Gd₂Zn [I4/mmm] was studied in r2SCAN meta-GGA, where its atomic volume equals 27 Å³ per atom. Zr₂₄W₇N₄₈Te [Cm] was studied in r2SCAN meta-GGA, where its atomic volume equals 13 Å³ per atom. Within r2SCAN meta-GGA, AgScSe₂ [R3m] is found to have an atomic volume of 24 Å³ per atom. Cs24Pr7WO24 [Cm] was studied in r2SCAN0, where its atomic volume equals 28 Å³ per atom. BaCrF4 [I4/mcm] was studied in DFT (PBEsol), where its atomic volume equals 17 Å³ per atom. Within r2SCAN meta-GGA, Rb₂Nb₃F₉ [C2/m] is found to have an atomic volume of 18 Å³ per atom. Within r2SCAN+U, PrFeGe2O7 [P21/c] is found to have an atomic volume of 13 Å³ per atom. Within HSE06 hybrid DFT, La₇YAl₈O₂₄ [Pm3̄m] is found to have an atomic volume of 11 Å³ per atom. Within r2SCAN meta-GGA, SrTa₄₄B₉₀ [C2/m] is found to have an atomic volume of 9 Å³ per atom. Within r2SCAN+U+rVV10, CaNi₄O₈ [R3̄m] is found to have an atomic volume of 12 Å³ per atom. Within r2SCAN meta-GGA, Lu₈PdGe₃O₂₀ [P1] is found to have an atomic volume of 13 Å³ per atom. PbSnTe2 [P4/mmm] was studied in r2SCANh, where its atomic volume equals 34 Å³ per atom. Within r2SCAN meta-GGA, KGe₃As₃ [Pnma] is found to have an atomic volume of 27 Å³ per atom. Within r2SCAN meta-GGA, Ga₄GeSb₂Te [I4̄] is found to have an atomic volume of 28 Å³ per atom. Rb₃SmF₆ [P2₁/c] was studied in r2SCAN meta-GGA, where its atomic volume equals 21 Å³ per atom. Within HSE06 hybrid DFT, orthorhombic perovskite YInO₃ is found to have an atomic volume of 13 Å³ per atom. In experiments on YInO3 (P63cm), the volume is 13.86 Å³/atom (diffraction).